DFT results

Q: What does r2SCAN+rVV10 give for SnGe₃O₄ (Pm, #6)?
A: The energy of formation is -1.23 eV per atom.

Task: estimate the DFT (PBEsol) result for K2MgH3F (Immm).
Answer: energy of formation -0.99 eV per atom

Q: What does HSE06 hybrid DFT give for magnesium yttrium gallium germanide (MgYGaGe₂) (P3m1, #156)?
A: The calculated band gap is 0.00 eV.

Task: estimate the HSE06 hybrid DFT result for hafnium zirconium sulfide (Hf₃ZrS₈) (P2/m, #10).
Answer: energy of formation -1.61 eV per atom

Task: estimate the DFT (PBEsol) result for rubidium cadmium yttrium fluoride (RbCdYF₆) (P312, #149).
Answer: lowest optical phonon at the zone centre (negative if imaginary) 64.41 cm⁻¹, mean electronic relative permittivity 2.064, long-wavelength refractive index (mean over directions) 1.437 and birefringence (extraordinary less ordinary index) -0.070

Task: estimate the HISS result for indium zirconium fluoride (In₂ZrF₆) (C2/m, #12) (uniaxial strain ε = -1% along [100]).
Answer: calculated smallest direct gap 4.019 eV

Task: estimate the r2SCAN meta-GGA result for FeLuNO (P4/mmm, #123).
Answer: largest spin moment on one atom 3.512 μB

Q: What does r2SCAN meta-GGA give for WZnCdMgO₆ (R3, #146)?
A: The lowest optical phonon at the zone centre (negative if imaginary) is 59.79 cm⁻¹, the mean electronic relative permittivity is 4.673, the long-wavelength refractive index (mean over directions) is 2.162 and the birefringence (extraordinary less ordinary index) is -0.055.

Q: What does PBEsol+D3 give for ZnO2 (Pa-3) (+1% biaxial strain in the (110) plane)?
A: The calculated band gap is 2.23 eV.
Measurements on ZnO2 (Pa-3) find a band gap of 4.6 eV (nanostructure, optical absorption).

Q: What does HSE06+D3(BJ) give for PtTi₃S₄Se₂Te₂ (P1, #1) (using the Sn₃PtS₄Se₂Te₂ cell parameters) (remark: doubtful: this method may have relaxed the cell to another structure than the given one)?
A: The calculated band gap is 0.75 eV.

Task: estimate the BEEF-vdW result for In4AlP4Sb (Imm2) (remark: doubtful).
Answer: hole mass (harmonic mean over directions) 0.127 m_e

Q: What does MACE-MPA-0 (machine-learned potential) give for V₂RhGa intermetallic (P4/mmm, #123) (remark: without LO-TO splitting)?
A: The top optical phonon is 239 cm⁻¹.

Task: estimate the TM result for yttrium aluminum nitride (Y₃AlN) (Pm3̄m, #221) ((111) plane strained biaxially by +0.8%).
Answer: density of states within about 0.2 eV of the Fermi level 0.412 states/eV per atom, energy relative to the unstrained cell 1.679 meV/atom and mean in-plane stress, positive in tension 1.629 GPa

Task: estimate the CAM-B3LYP result for Ga₂S₃ (gallium(III) sulfide) (R3̄c, #167).
Answer: volume 18.3 Å³ per atom
Measurements on Ga2S3 (Cc) find a volume of 21.34 Å³/atom (294 K, diffraction).

Q: What does DFT-LDA give for Sb₂O₂Se (I4/mmm, #139)?
A: The energy of formation is -1.07 eV per atom.

Task: estimate the EAM (force field) result for CoAg₅ intermetallic (Cmmm, #65) (remark: not the ground state).
Answer: volume 16.1 Å³ per atom